Task: estimate the HSE result for BaBi<sub>2</sub>HfO<sub>6</sub> (space group R3) (+0.75% [0001]/[1-100] shear strain).
Answer: calculated direct band gap 4.181 eV, E(ε) − E(0) 0.057 meV atom⁻¹ and shear stress 0.049 GPa

Q: What does rev-vdW-DF2 give for Al2B3N3As2 (space group R3m) (on the lattice of Al2B3N3P2)?
A: The calculated band-gap energy is 0.00 eV.

Experiment gives C10H8 (P21/c) an optical gap of 3.9 eV (lowest singlet exciton).
Task: estimate the HSE06+D3(BJ) result for naphthalene (C<sub>10</sub>H<sub>8</sub>).
Answer: calculated direct band gap 4.059 eV

Q: What does SevenNet-0 (machine-learned potential) give for TaPt2Se4STe (space group Cm)?
A: The V/N is 25.5 A^3/atom.

Q: What does mTASK give for TiNiSi-type TiPtGe (-1.5% (001) biaxial strain) (remark: doubtful: the average over energy may be far from the value at the Fermi level itself, and can even change the other way)?
A: The N(E) within ~0.4 eV of E<sub>F</sub> is 0.301 states/eV per atom.

Q: What does rev-vdW-DF2 give for MgSc2SnO6 (space group P-3m1)?
A: The median energy of optical transitions is 7.246 eV.

Q: What does r²SCAN give for ordered Ta<sub>0.5</sub>Nb<sub>0.5</sub>W<sub>3</sub> (space group P4/mmm)?
A: The calculated band-gap energy is 0.00 eV.

Task: estimate the LDA result for Pb<sub>4</sub>H<sub>6</sub>Cl<sub>10</sub>Si<sub>4</sub> (space group P-1) (uniaxial [100] strain of -3.6%).
Answer: calculated direct band gap 2.088 eV